{"formula": "Sc2SiGeSe6", "sg": "R3", "xc": "mTASK", "hole effective mass mh* harmonically averaged over directions [m₀]": 2.296}
{"formula": "YSc2InN4", "sg": "Pmm2", "case": "-2% biaxial strain in the (010) plane", "xc": "optPBE-vdW", "atomic volume [A^3/atom]": 12.5}
{"formula": "Y4LaAl5", "sg": "P4/mmm", "xc": "GGA-PBEsol", "enthalpy of formation [eV atom⁻¹]": -0.42}
{"formula": "Li3VS3Se", "sg": "R3m", "xc": "HSE", "theoretical minimum direct band gap [eV]": 3.158}
{"formula": "ordered ZnS0.5Te0.5", "sg": "P-4m2", "xc": "HSE", "enthalpy of formation [eV atom⁻¹]": -0.73}
{"formula": "RbK2LaBr6", "sg": "R3", "xc": "N12", "C33 [GPa]": 13.18, "C44 [GPa]": 5.16, "Voigt-Reuss-Hill Poisson ratio ν_VRH": 0.324, "vL (polycrystal) [km/s]": 2.313, "vt (polycrystal) [km/s]": 1.180, "elastic Debye temperature θD [K]": 113.0}
{"formula": "TiAuZnSi", "sg": "Pmmm", "xc": "GGA-PBEsol", "enthalpy of formation [eV atom⁻¹]": -0.41}
{"formula": "antifluorite magnesium silicide", "case": "biaxially strained by +2% in the (001) plane, cell otherwise fixed", "xc": "r²SCAN", "E_strained − E_unstrained [meV per atom]": 7.745, "half-trace of the in-plane stress tensor (compression negative) [GPa]": 2.817}
{"formula": "rhombohedral perovskite potassium niobate", "xc": "HISS", "frequency of the highest optical mode at Γ in the computed cell [cm^-1]": 954.7}
{"formula": "ordered In0.75Ga0.25As", "sg": "Pmm2", "xc": "HSE", "theoretical bandgap energy [eV]": 0.50, "measured": "In0.75Ga0.25As (alloy, F-43m): band gap = 0.57 eV (12 K, band-to-band photoluminescence peak)"}
{"formula": "L12 TiCo3", "sg": "Pm-3m", "case": "-1.2% biaxial strain in the (111) plane", "xc": "PBEsol+DMFT", "largest screened d-shell local moment in the paramagnetic phase [μB]": 0.336, "instantaneous d-shell moment (maximum over sites) [μB]": 1.616, "quasiparticle mass enhancement 1/Z": 1.639}
{"formula": "Ca3STe2", "sg": "I4/mmm", "xc": "PET-MAD-S 1.6 (machine-learned potential)", "C44 [GPa]": 24.37, "Voigt-Reuss-Hill Poisson ratio ν_VRH": 0.217, "vL (polycrystal) [km/s]": 4.635, "vt (polycrystal) [km/s]": 2.785, "elastic Debye temperature θD [K]": 297.0}